First-principles data

Magnéli phase W10O29 by hybrid DFT (HSE06) -> E_form -2.11 eV/atom [observed: formation enthalpy = -16200 kJ/mol for W20O58 (monoclinic)]
cubic BSb (#216) by SCAN -> E_form 0.38 eV/atom
full-Heusler Fe2VSn by r2SCAN, corrected for spin-orbit coupling -> E_form 0.04 eV/atom
Ba2YbTaO6 (Fm-3m) by DFT (r2SCAN) -> E_form -3.38 eV/atom
monoclinic AgAuTe4 (#13) by HSE06, corrected for spin-orbit coupling -> E_form -0.11 eV/atom
α-Ta5Si3 (#140) by DFT (r2SCAN) -> E_form -0.67 eV/atom [observed: formation enthalpy = -76 kcal/mol (298 K)]
CeCoIn5 (P4/mmm) by PBE+D3 -> E_form -0.27 eV/atom
zircon-type LuVO4 (I41/amd) by LAK -> E_form -3.28 eV/atom
Hf3Ge2 (P4/mbm) by RPBE -> E_form -0.65 eV/atom
orthorhombic BaV2O5(SeO3) (#62) by hybrid DFT (HSE06) -> E_form -2.19 eV/atom
orthorhombic TmAu3 (#59) by r2SCAN+D3 -> E_form -0.79 eV/atom
γ-TiAl by DFT (r2SCAN) -> E_form -0.45 eV/atom [observed: formation enthalpy = -72.7 kJ/mol]